How well do first-principles methods describe TbPtGe (Pnma)?

### Volume
| source | value | notes |
|---|---|---|
| DFT-r2SCAN | 19.44 Å³/atom | calculated |
| DFT-PBE | 19.82 Å³/atom | calculated |
| experiment | 18.98 Å³/atom | diffraction |